DFT results

PET-OMat-S+D3(BJ) (machine-learned potential) gives Ca6SnO8 [Fm-3m] (under 4.5 GPa) a mean lattice thermal conductivity at 300 K of 11.00 W/(m K) and a mean lattice thermal conductivity at 300 K with a single isotope of each element of 11.20 W/(m K). PET-OMat-S+D3(BJ) (machine-learned potential) predicts that Zn2SSe [P-4m2] has a mean lattice thermal conductivity at 300 K of 18.74 W/(m K), a lattice thermal conductivity across the c axis at 300 K of 19.51 W/(m K), a lattice thermal conductivity along the c axis at 300 K of 17.20 W/(m K) and a mean lattice thermal conductivity at 300 K with a single isotope of each element of 19.65 W/(m K). PET-MAD-S 1.6 (machine-learned potential) gives ordered Sc0.25Al0.75N [P3m1] (+1% isotropic strain within the (0001) plane) a mean lattice thermal conductivity at 300 K of 81.45 W/(m K), a lattice thermal conductivity across the c axis at 300 K of 102.0 W/(m K), a lattice thermal conductivity along the c axis at 300 K of 40.42 W/(m K) and a mean lattice thermal conductivity at 300 K with a single isotope of each element of 81.50 W/(m K). PET-OMat-S (machine-learned potential) gives ordered In0.5Al0.5S [Pnma] (remark: doubtful) a mean lattice thermal conductivity at 300 K of 0.753 W/(m K) and a mean lattice thermal conductivity at 300 K with a single isotope of each element of 0.757 W/(m K). r2SCAN+D3(BJ) predicts that 2H-tin disulfide (remark: doubtful: two programs disagree under rVV10) has a mean lattice thermal conductivity at 300 K of 11.67 W/(m K), a lattice thermal conductivity along the c axis at 300 K of 2.237 W/(m K) and a mean lattice thermal conductivity at 300 K with a single isotope of each element of 11.92 W/(m K). As measured, SnS2 (P-3m1) has a thermal conductivity of 3.45 W/(m K) (nanostructure, 16 nm, in the basal plane, 295 K, microfabricated thermoelectric measurement platform). PET-MAD-S 1.6+D3(BJ) (machine-learned potential) predicts that Na2LiP [P63/mmc] (remark: doubtful) has a mean lattice thermal conductivity at 300 K of 3.586 W/(m K), a lattice thermal conductivity across the c axis at 300 K of 3.553 W/(m K), a lattice thermal conductivity along the c axis at 300 K of 3.653 W/(m K) and a mean lattice thermal conductivity at 300 K with a single isotope of each element of 3.612 W/(m K). DFT-r2SCAN predicts that wurtzite CdS [P63mc] has a mean lattice thermal conductivity at 300 K of 14.74 W/(m K), a lattice thermal conductivity across the c axis at 300 K of 14.59 W/(m K), a lattice thermal conductivity along the c axis at 300 K of 15.02 W/(m K) and a mean lattice thermal conductivity at 300 K with a single isotope of each element of 15.52 W/(m K). As measured, it has a thermal conductivity of 15.9 W/(m K) (287 K), a thermal conductivity of 14 W/(m K) (greenockite, in the basal plane) and a thermal conductivity of 20 W/(m K) (along c, 300 K). PET-MAD-S 1.6 (machine-learned potential) gives zinc-blende CdSe [F-43m] (+1% biaxial strain in the (110) plane) a mean lattice thermal conductivity at 300 K of 9.893 W/(m K) and a mean lattice thermal conductivity at 300 K with a single isotope of each element of 10.20 W/(m K). When unstrained CdSe (P63mc) is measured, the thermal conductivity is 4.53 W/(m K) (295 K).